Simulation summary

Stillinger-Weber (force field) predicts that CdZn5Se4Te2 in P31m (-0.8% biaxial strain in the (0001) plane) has a volume of 25.3 Å³ per atom.

PET-OMAD-S (machine-learned potential) gives Y2SnTe4 in P1 (P1 order) a volume of 33.7 Å³ per atom.

DFT-r2SCAN predicts that Cs2NaTiCl6 in Fm-3m (at 1.5 GPa) has a volume of 26.7 Å³ per atom.

DFT-r2SCAN gives V4InAlC2 in P-6m2 a volume of 12.6 Å³ per atom.

MACE-MPA-0 (machine-learned potential) predicts that HfCoGe in Pnma (+1.2% biaxial strain in the (001) plane) has a volume of 15.5 Å³ per atom.

PET-MAD-S 1.6 (machine-learned potential) predicts that Nb4N3 in R-3m has a volume of 12.1 Å³ per atom.

DFT-r2SCAN gives Ti2Cu3Ag3 in Pmm2 a volume of 14.9 Å³ per atom.

DFT-PBEsol predicts that CaLaFe4Si4 in P4/mmm has a volume of 15.3 Å³ per atom.

EAM (force field) gives AgCu2Al4 in R-3m (at 4 GPa) a volume of 14.9 Å³ per atom.

rev-vdW-DF2 predicts that SnPt3S4Se4 in P3m1 has a volume of 20.7 Å³ per atom.

PBE0-1/3 gives Cs2LiRhF6 in P-3m1 a volume of 17.6 Å³ per atom.

DFT-r2SCAN predicts that PdCoNi2Si8 in R-3m (at 6 GPa) has a volume of 13.1 Å³ per atom.

DFT-HSE06 gives Nb3Al2Mo3 in Immm a volume of 16.2 Å³ per atom.

DFT-r2SCAN gives Sc5Co4Pd in P4/mmm a volume of 15.5 Å³ per atom.

MACE-MPA-0 (machine-learned potential) gives diindium trisulfide in Cc (-3% uniaxial strain along [010]) a volume of 27.1 Å³ per atom. In the lab, unstrained In2S3 (R-3c) shows a volume of 21.83 Å³/atom (diffraction).

DFT-r2SCAN gives ordered Nb3Al0.5Ga0.5 in Pm-3 a volume of 17.2 Å³ per atom.